First-principles data

PBE predicts that ordered Ga$_{0.5}$Al$_{0.5}$N (No. 156) (-0.75% (11$\bar{2}$0) biaxial strain) has a calculated band gap of 2.75 eV.

HSE06@PBE predicts that TlGaSeTe (Fmmm) (-1% uniaxial strain along [100]) has a calculated band gap of 0.84 eV.

PBE+D3(BJ) gives WVS3Se (P3m1) (+1% uniaxial strain along [11-20]) a calculated band gap of 0.00 eV.

PBE+rVV10L predicts that Pb$_{3}$ZrTi$_{2}$O$_{9}$ (No. 35) has a calculated band gap of 2.15 eV.

PBE gives Cd6Te5Se (P31m) (+2.4% biaxial strain in the (0001) plane, other dimensions held) a calculated band gap of 0.43 eV.

HSE06@PBE gives HfZr3O8 (Cmmm) (at 4 GPa) a calculated band gap of 5.47 eV.

As measured, SiC (4H, P63mc) has a band gap of 3.2 eV (298 K). HSE06 predicts that SiC (P-6m2) (started as P-6m2) has a calculated band gap of 2.40 eV.

r2SCAN gives SbAlPAs (No. 156) a calculated band gap of 0.27 eV.

r2SCAN predicts that MgTiS$_{3}$ (No. 1) has a calculated band gap of 0.38 eV.

TPSS predicts that a sheet of BiSbTe3 (+1.5% uniaxial strain in its plane, at right angles to a shortest lattice vector) has a calculated band gap of 0.80 eV.

WC predicts that VTiCN (R3m) (+1.2% uniaxial strain along [0001]) has a calculated band gap of 0.00 eV.

In the lab, Cs2LiYCl6 (Fm-3m) at ambient pressure shows a band gap of 7.5 eV (estimate from optical spectroscopy). HSE03 gives elpasolite CLYC (No. 225) (P = 1.5 GPa) a calculated band gap of 6.07 eV.

PBE gives GeSnO$_{3}$ (No. 38) (remark: doubtful) a calculated band gap of 1.00 eV.

SCAN gives Sn$_{4}$Ge$_{2}$Se$_{3}$Te$_{3}$ (No. 10) a calculated band gap of 0.00 eV.

r2SCAN gives PbC (P63/mmc) a calculated band gap of 0.00 eV.

HSE06@PBE predicts that BaSrZr$_{2}$O$_{6}$ (No. 38) (Amm2 starting geometry) has a calculated band gap of 5.07 eV.

r2SCAN predicts that WIrO6 (P4/mmm) (+1.2% uniaxial strain along [001]) has a calculated band gap of 0.00 eV.

PBEsol gives ordered Sc$_{0.5}$Al$_{0.5}$N (No. 33) a calculated band gap of 2.66 eV.

BLYP+D3(BJ) gives ordered GaSe$_{0.5}$S$_{0.5}$ (No. 186) (-1.5% (0001) biaxial strain) a calculated band gap of 1.15 eV.

PBE0@PBE gives K$_{4}$SnS$_{4}$ (No. 215) (+0.75% (001) biaxial strain) a calculated band gap of 3.52 eV.

PBE gives a sheet of Zr$_{2}$N$_{2}$ClBr a calculated band gap of 1.82 eV.

When MgSiAs2 (I-42d) is measured, the band gap is 1.83 eV. HSE06@PBE gives chalcopyrite magnesium silicon arsenide a calculated band gap of 1.80 eV.

PBE0 gives ordered InP$_{0.5}$As$_{0.5}$ (No. 115) (-0.8% (110) biaxial strain) a calculated band gap of 1.44 eV.

vdW-DF-cx predicts that Cu4AuAgSn4 (Pm) has a calculated band gap of 0.00 eV.